Computed values

According to PBEsol, CuPt-ordered InAlP2 (R3m) has a volume of 23 Å³/atom.
At the revTPSS level, In2AlSbAs2 (Imm2) shows a volume of 29 Å³/atom.
According to PBE, Sc6InN7 (R-3m, No. 166) ([11-20] axis strained uniaxially by +0.75%) has a volume of 12 Å³/atom.
At the SevenNet-l3i5 (machine-learned potential) level, Ge3Bi2Se3Te3 (C2/m, No. 12) shows a volume of 29 Å³/atom.
According to MEAM (force field), Ni2Al (P-3m1, No. 164) (+2% isotropic strain within the (11-20) plane) (remark: doubtful: this method may have relaxed the cell to another structure than the given one) has a volume of 12 Å³/atom.
At the rVV10 level, ZrMoTe4 (P2/m, No. 10) shows a volume of 28 Å³/atom.
At the PBEsol level, Ag3Cu3In2 (Pmm2) (+2% uniaxial strain along [100]) shows a volume of 17 Å³/atom.
According to PBE, CaLu2ZrCu4 (R-3m, No. 166) ([0001] axis strained uniaxially by +1.5%) has a volume of 20 Å³/atom.
According to r2SCAN+D3(BJ)-ATM, pyrochlore lutetium hafnate has a volume of 13 Å³/atom.
At the PET-OMat-S (machine-learned potential) level, Fe2CoPd5 (P4/mmm, No. 123) shows a volume of 14 Å³/atom.
According to RPBE, antifluorite dilithium telluride (Fm-3m, No. 225) (pressure: 1 GPa) has a volume of 23 Å³/atom. Experimentally, Li2Te (Fm-3m) at ambient pressure has a volume of 22.93 Å³/atom (diffraction).
At the PET-OMat-S (machine-learned potential) level, MgNd (P4/mmm, No. 123) (+1% isotropic strain within the (001) plane) shows a volume of 30 Å³/atom. As measured, unstrained MgNd (Pm-3m) has a volume of 28.96 Å³/atom (diffraction).
According to PBEsol, Al6PAs5 (P3m1, No. 156) has a volume of 22 Å³/atom.
At the PBE level, PdNiSi4 (R-3m, No. 166) (pressure: 2.5 GPa) shows a volume of 15 Å³/atom.
At the rev-vdW-DF2 level, Ta5MoN6 (Pmm2, No. 25) shows a volume of 11 Å³/atom.
At the PBE level, Pb3Si5 (Pmm2) (-2% biaxial strain in the (001) plane) shows a volume of 27 Å³/atom.
According to PBEsol, CaLa2TiO6 (P21/c) has a volume of 13 Å³/atom.
According to LDA, InGa2As2Sb (Imm2) (-1% biaxial strain in the (001) plane) has a volume of 25 Å³/atom.
At the LDA level, boron monophosphide (P-6m2, No. 187) (-2% isotropic strain within the (0001) plane) shows a volume of 15 Å³/atom. Measurements on unstrained BP (F-43m) find a volume of 11.77 Å³/atom (diffraction).
According to PBEsol, KLiBi2O6 (R32) (at 9 GPa) has a volume of 13 Å³/atom.
According to PET-OMat-S (machine-learned potential), Ga8NAs4Sb3 (P3m1, No. 156) has a volume of 25 Å³/atom.
According to PBE+D3, cubic cesium cadmium trichloride (Pm-3m, No. 221) (+1% isotropic strain within the (001) plane) has a volume of 30 Å³/atom. Experiment gives unstrained CsCdCl3 (Pm-3m) a volume of 28.12 Å³/atom (diffraction).
According to LDA, FeNi3GaAl3 (P4mm, No. 99) has a volume of 11 Å³/atom.
According to PET-OMAD-S+D3(BJ) (machine-learned potential), AuAlTeSe (Pmm2, No. 25) (pressure: 6 GPa) has a volume of 20 Å³/atom.
At the PET-OMAD-S (machine-learned potential) level, In2Ga2Al3Sb7 (I-4m2, No. 119) shows a volume of 30 Å³/atom.
At the MACE-MPA-0 (machine-learned potential) level, TiTa2V5C4 (P3m1, No. 156) (-3% isotropic strain within the (0001) plane) shows a volume of 11 Å³/atom.
At the PBEsol level, CdZnS2 (P3m1) shows a volume of 22 Å³/atom.
According to PBE, Ti2SiGe (Pmmm, No. 47) has a volume of 15 Å³/atom.
At the PBEsol level, CoPdSi4 (R-3m) shows a volume of 14 Å³/atom.
According to GFN1-xTB (tight binding), Ge2SiC (Pmm2) (at 7.5 GPa) has a volume of 17 Å³/atom.
At the LAK level, In2Ga2SeTe3 (Fmm2, No. 42) (pressure: 3 GPa) shows a volume of 30 Å³/atom.
According to SevenNet-l3i5 (machine-learned potential), tetragonal lead(II) titanate (P4mm, No. 99) ([001] axis strained uniaxially by +1.2%) has a volume of 14 Å³/atom. In experiments on unstrained PbTiO3 (P4mm), the volume is 12.63 Å³/atom (diffraction).